In experiments on TaO2 (P42/mnm), the band gap is 0.3 eV (film, spectroscopic ellipsometry). Calculations on TaO2 (space group Pbca) with GW (G0W0@HSE06) yield a computed least direct gap of 0.69 eV, a quasiparticle weight at valence top of 0.74 and a quasiparticle weight at conduction bottom of 0.76. Calculations on SnTiS2 (space group R-3m) with r²SCAN yield a states at the Fermi level per eV per atom of its element (Ti 3d) of 1.44, a states at the Fermi level per eV per atom of its element (Sn 5s) of 0.080, a states at the Fermi level per eV per atom of its element (Sn 5p) of 0.44 and a states at the Fermi level per eV per atom of its element (S 3p) of 0.11.